Computed values

Within GGA-PBE, Cd3ZnSe2Te2 (P3m1, trigonal) (-3% uniaxial strain along [0001]) (remark: without LO-TO splitting) is found to have a highest zone-center phonon frequency of 211 cm-1.
AgZn2GaO4 (P2/m) was studied in MACE-MPA-0 (machine-learned potential) (remark: without LO-TO splitting), where its highest zone-center phonon frequency equals 600 cm-1.
Within PET-OMat-S (machine-learned potential), Ga2CS (R3m, rhombohedral) (remark: without LO-TO splitting) is found to have a highest zone-center phonon frequency of 599 cm-1.
the gold lithium iodide AuLiI2 (R3m, rhombohedral) was studied in PET-OMat-S (machine-learned potential) (remark: without LO-TO splitting), where its highest zone-center phonon frequency equals 254 cm-1.
ordered Al0.5Ga0.5N (P3m1, trigonal) was studied in GGA-PBE (remark: without LO-TO splitting), where its highest zone-center phonon frequency equals 685 cm-1.
Within GGA-PBEsol, InGaAl2N4 (Pm) (remark: without LO-TO splitting) is found to have a highest zone-center phonon frequency of 719 cm-1.
cubic calcium titanate was studied in WC (remark: without LO-TO splitting), where its highest zone-center phonon frequency equals 602 cm-1.
Within MACE-MPA-0 (machine-learned potential), ordered AgIn0.5Al1.5 (Fmm2, orthorhombic) (remark: without LO-TO splitting) is found to have a highest zone-center phonon frequency of 245 cm-1.
Within GGA-PBE, wurtzite cadmium telluride (P63mc, hexagonal) (+1.6% biaxial strain in the (0001) plane) (remark: without LO-TO splitting) is found to have a highest zone-center phonon frequency of 137 cm-1. In the lab, unstrained CdTe (F-43m) shows a highest zone-centre phonon of 141 cm⁻¹ (Raman scattering).
Within GGA-PBEsol, the potassium tantalum niobium oxide K2TaNbO6 (Amm2, orthorhombic) (remark: without LO-TO splitting) is found to have a highest zone-center phonon frequency of 870 cm-1.
GaAlNAs (P3m1, trigonal) (+2% biaxial strain in the (0001) plane) was studied in r²SCAN (remark: without LO-TO splitting), where its highest zone-center phonon frequency equals 675 cm-1.
BAlAsSb (R3m) was studied in PET-OMAD-S (machine-learned potential) (remark: without LO-TO splitting), where its highest zone-center phonon frequency equals 593 cm-1.